According to PBEsol, Sc4ZrCd5 in #123 has an E_form of -0.28 eV/atom.
According to HSE06+BSE, Sr2Si3O8 in #12 has an optical reflectivity at a wavelength of 589 nm of 9.000 % and a n at 589 nm of 1.857.
According to r²SCAN+D3(BJ), C8H6N2O2S4 in #2 (pressurized to 1.5 GPa) has a V/N of 11.2 Å3/atom. In the lab, C8H6N2O2S4 (P-1) at ambient pressure shows a volume of 12.81 Å³/atom (298 K, diffraction).
At the PBEsol level, CuCr2S4 in #141 (biaxial ε∥ = -2%, (001) plane) shows a density of electronic states g(E) within roughly 0.4 eV on either side of the Fermi level of 0.429 states/eV per atom, a spin polarization near the Fermi level of 78.83 %, a largest local spin magnetic moment μ_spin of 2.600 Bohr magnetons, a strain energy Es of 6.893 meV/atom and a direction-averaged in-plane stress σip (positive for tension) of -3.304 GPa.
At the HSE06 level, Ni12InSi3 in #123 shows a V/N of 10.9 Å3/atom.
According to PBEsol+SOC, Pd9NiAg2 in P4/mmm (-2% biaxial strain in the (001) plane) (remark: doubtful: the k-mesh, or the interpolation on it, may be too coarse) has a magnetization M of 0.11 μ_B/atom.
According to r2SCAN, NaInTe in Cmcm has a V/N of 32.0 Å3/atom.
According to PET-MAD-S 1.6 (machine-learned potential), AgCuSn in I4/mmm has an E_form of 0.09 eV/atom.
At the HSE06 level, CuGaO2 in Pna21 (-0.8% uniaxial strain along [001]) shows a calculated minimum direct energy gap of 1.306 eV and a median of the energy distribution of optical transitions of 7.028 eV. In experiments on CuGaO2 (Pna21), the optical gap is 1.47 eV (at an unstated temperature, by diffuse reflectance, on a powder).
According to PBEsol, pyrochlore Bi2Sn2O7 in #227 has a direction-averaged hole mass mh (harmonic mean) of 3.245 m_0.
At the vdW-DF level, LaCN2Cl in P21/m (-3.6% biaxial strain in the (001) plane) (remark: doubtful) shows a direction-averaged hole mass mh (harmonic mean) of 1.820 m_0.
At the vdW-DF2 level, NaBaLaBr6 in #143 (remark: doubtful: it includes the strain energy of another functional's geometry) shows an E_form of -2.32 eV/atom.
At the PET-OMAD-S (machine-learned potential) level, In4Ga2P3As3 in #156 shows a bulk modulus B of 61 GPa.
At the LDA level, PdNi2BiIn6 in #6 shows a density of electronic states g(E) within roughly 0.2 eV on either side of the Fermi level of 0.433 states/eV per atom.
At the WC level, Pb6S2SeTe3 in #12 (biaxial ε∥ = +1.5%, (001) plane) shows a strain energy Es of 2.797 meV/atom and a direction-averaged in-plane stress σip (positive for tension) of 1.010 GPa.
At the PBEsol level, Ba2RuFeO6 in #225 (remark: doubtful) shows a V/N of 12.6 Å3/atom.
At the r2SCAN level, AgPtCu2 in #13 (biaxial ε∥ = -1%, (001) plane) shows a longest Pt bond length in the first coordination shell of 2.790 Å and a relative change in the (001) interplanar spacing of 0.844 %.
At the B1WC level, Bi2Sb4Se9 in #2 shows a calculated band gap Eg of 0.64 eV.
At the LDA level, Na2BeGeSb2 in #156 shows a bulk modulus B of 36 GPa.
According to HSE06, Ag2ZnSiS2Te2 in #6 has a density of 5.145 g/cm3, an average nearest-neighbor distance of 2.370 Å, an a-axis lattice constant of 7.427 Å, a b-axis lattice constant of 8.110 Å, a c-axis length of 7.479 Å and a lattice parameter β (conventional cell) of 115.8 °.
At the rigid-ion Morse (force field) level, ZnAl2SnO6 in #146 (R3 atomic arrangement with 77% mixed pairs) shows an elastic stiffness constant C44 of 77.82 GPa, a highest Γ-point phonon frequency of the simulation cell of 852.8 cm-1, a relative energy vs. the R3 ordering with 100% heteroatomic pairs of 2.360 meV/atom, a Poisson's ratio νH in the Hill approximation of 0.308, a longitudinal wave velocity of the polycrystalline aggregate of 7.693 km s⁻¹ and a speed of sound (shear waves, polycrystal) of 4.050 km s⁻¹.
According to r2SCAN, MgPbZn2Se2S2 in Cm has a V/N of 23.2 Å3/atom.
According to EAM (force field), WNi7 in #139 has an arithmetic mean of the Voigt and Reuss shear moduli of 63.85 GPa, a Hill-averaged Young's modulus of 172.8 GPa, an elastic stiffness constant C11 of 220.9 GPa, an elastic stiffness constant C12 of 194.1 GPa, an elastic stiffness constant C13 of 177.0 GPa and an elastic stiffness constant C33 of 230.7 GPa.
At the HSE06 level, PdAl2 in Fm-3m (-1% biaxial strain in the (110) plane) shows a calculated band gap Eg of 0.00 eV.